{"formula": "Lu5Si9N17", "sg": "P-42m", "xc": "r²SCAN", "average volume per atom [A^3/atom]": 12.3}
{"formula": "Zr4Ge2Bi", "sg": "Cmce", "xc": "r²SCAN", "average volume per atom [A^3/atom]": 21.2}
{"formula": "ordered Rb0.25K0.75Cu3Se2", "sg": "P-3m1", "xc": "r²SCAN", "average volume per atom [A^3/atom]": 25.8}
{"formula": "strontium germanate", "sg": "P-1", "measured": "SrGeO3 (C2/c): volume = 15.91 Å³/atom (293 K, diffraction)", "xc": "HSE06", "average volume per atom [A^3/atom]": 16.3}